Within r²SCAN, ZnCO3 (R-3c) (on the lattice of MnCO3) is found to have a calculated direct band gap of 4.892 eV.
Experimentally, NiFe (P4/mmm) at ambient pressure has a volume of 11.49 Å³/atom (diffraction). NiFe (Pm-3m) (at 2.5 GPa) was studied in LAK, where its mean atomic volume equals 11.9 Å³/atom.
AlScYN3 (P3m1, #156) was studied in PET-MAD-S 1.6 (machine-learned potential), where its mean atomic volume equals 11.4 Å³/atom.
Within MACE-MPA-0 (machine-learned potential), GaIn5As6 (P-4m2, #115) (under 1.5 GPa pressure) is found to have a mean atomic volume of 28.0 Å³/atom.
GeSi3 (Pmma) was studied in GFN1-xTB (tight binding), where its mean atomic volume equals 22.5 Å³/atom.
Within GGA-PBE, MoLiN2 (R3m, #160) is found to have an electronic density of states near the Fermi level (within about 0.2 eV) of 0.635 states/eV per atom and a mean magnitude of the group velocity on the Fermi surface of 2.955 10⁵ m/s.
SiGe (Cm, #8) was studied in GGA-PBEsol, where its unit-cell parameter a equals 14.56 Å, its lattice parameter b equals 3.906 Å, its cell length c equals 6.755 Å, its ρ equals 3.932 g/cm³, its average nearest-neighbor distance equals 2.378 Å and its angle between the a and c axes of the conventional cell equals 117.6 °.
Within r²SCAN, Mo5W3N8 (P3m1, #156) (uniaxially strained by +0.8% along [0001]) is found to have an electronic density of states near the Fermi level (within about 0.4 eV) of 0.354 states/eV per atom, an energy relative to the unstrained structure of 1.289 meV/atom and an axial stress under uniaxial loading (tensile positive) of 5.276 GPa.